First-principles data

Within PET-MAD-S 1.6 (machine-learned potential), PdSn2 (Pnnm) is found to have a formation energy per atom of -0.30 eV/atom. In experiments on PdSn2 (I41/acd), the formation enthalpy is -150 kJ/mol (at 300 K, by direct drop calorimetry).

Mg2CdTe3 (Cmc21, No. 36) was studied in WC, where its formation energy per atom equals -0.66 eV/atom.